Within r²SCAN, monoclinic ordered Sn₀.₅Si₀.₅O₂ in P2 is found to have a mean atomic volume of 16 Å³ per atom.
Within SevenNet-l3i5 (machine-learned potential), Cu2Al3 in P-3m1 is found to have a mean atomic volume of 15 Å³ per atom.
Within GGA-PBEsol, rhombohedral Pt1 S6 Se2 Sn3 in R3̄m is found to have a mean atomic volume of 23 Å³ per atom.
trigonal ordered MgSn₀.₇₅Si₀.₂₅N₂ in P3m1 was studied in MACE-MPA-0 (machine-learned potential), where its mean atomic volume equals 14 Å³ per atom.
trigonal Ag1 Au3 In1 in P3m1 was studied in GGA-PBE, where its mean atomic volume equals 21 Å³ per atom.
half-Heusler TaFeSb was studied in GGA-PBEsol, where its mean atomic volume equals 17 Å³ per atom.
monoclinic Mo6 W1 in C2/m was studied in EAM (force field), where its mean atomic volume equals 16 Å³ per atom.
CoPI in Pca21 was studied in rev-vdW-DF2, where its mean atomic volume equals 21 Å³ per atom.
rhombohedral Al1 As1 B1 Sb1 in R3m was studied in GGA-PBE, where its mean atomic volume equals 21 Å³ per atom.
monoclinic ordered Al₀.₅In₀.₅GaCuO₄ in Pm was studied in GGA-PBE, where its mean atomic volume equals 11 Å³ per atom.
Within GGA-PBEsol, rhombohedral ordered In₀.₈Al₀.₂P₀.₈As₀.₂ in R3m is found to have a mean atomic volume of 25 Å³ per atom.
arsenopyrite-type RuSbS was studied in PET-OMAD-S (machine-learned potential), where its mean atomic volume equals 18 Å³ per atom.
Within PET-OMat-S+D3(BJ) (machine-learned potential), monoclinic ordered YGa₀.₅Al₀.₅N₂ in Cm is found to have a mean atomic volume of 14 Å³ per atom.
trigonal Hg2 S2 Se1 Zn1 in P3m1 was studied in r²SCAN, where its mean atomic volume equals 25 Å³ per atom.
Within MACE-MPA-0 (machine-learned potential), In2AlNP2 in P3m1 is found to have a mean atomic volume of 21 Å³ per atom.
cubic Ag1 Co3 in Pm3̄m was studied in EAM (force field), where its mean atomic volume equals 13 Å³ per atom.
Within PBE+D3(BJ), monoclinic S10 Sn3 Ti2 in C2/m is found to have a mean atomic volume of 21 Å³ per atom.
tetragonal ordered AgBr₀.₂₅Cl₀.₂₅I₀.₅ in I4mm was studied in PBE+D3(BJ), where its mean atomic volume equals 27 Å³ per atom.
orthorhombic Al3 As2 Sb1 in Imm2 was studied in GGA-PBE, where its mean atomic volume equals 26 Å³ per atom.
orthorhombic Fe1 Ni2 Pt1 in Pmmm was studied in PET-OMat-S (machine-learned potential), where its mean atomic volume equals 12 Å³ per atom.
Within GGA-PBE, CdInAlO4 in R3m is found to have a mean atomic volume of 13 Å³ per atom.
Within r2SCAN+SOC, orthorhombic Mo1 Ti1 in Cmmm is found to have a mean atomic volume of 16 Å³ per atom.
Within r²SCAN, Co6Ni2SiGe3 in Pm is found to have a mean atomic volume of 11 Å³ per atom.
Experiment gives BaS (Fm-3m) a volume of 32.58 Å³/atom (diffraction). rock-salt barium sulfide in Fm3̄m was studied in GGA-PBE, where its mean atomic volume equals 33 Å³ per atom.